Computed values

r2SCAN+rVV10 gives Cd3Tl2Sb3 in C2/m, No. 12 a bulk modulus of 43 GPa.
DFT (r2SCAN) predicts that ordered Mg1.5Zn3.5Ag in R-3m, No. 166 has a bulk modulus of 82 GPa.
r2SCAN+rVV10 gives ordered Hf0.5Ti0.5Bi2 in I422, No. 97 a bulk modulus of 83 GPa.
r2SCAN+rVV10 gives Sc2HfTe4 in C2/m, No. 12 a bulk modulus of 57 GPa.
DFT (r2SCAN) gives Tm8CoIn3 in P6_3mc, No. 186 a bulk modulus of 60 GPa.
DFT (r2SCAN) predicts that PrP3O9 in C222_1, No. 20 has a bulk modulus of 73 GPa.
DFT (r2SCAN) predicts that Bi12SiO20 in I23 has a bulk modulus of 53 GPa. In experiments on Bi12SiO20 (I23), the bulk modulus is 63 GPa (powder, synchrotron X-ray diffraction under pressure).
r2SCAN+rVV10 gives SrCa2Zn2Si2 in R-3m, No. 166 a bulk modulus of 41 GPa.
DFT (r2SCAN) gives V7Au in I4/mmm a bulk modulus of 176 GPa.
DFT (r2SCAN) gives Sc6Pt5Ga in P2/m, No. 10 a bulk modulus of 132 GPa.
DFT (r2SCAN) predicts that SrAu2In2 in Pnma has a bulk modulus of 64 GPa.
r2SCAN+rVV10 gives K2SrCdSb2 in Pmc21 a bulk modulus of 27 GPa.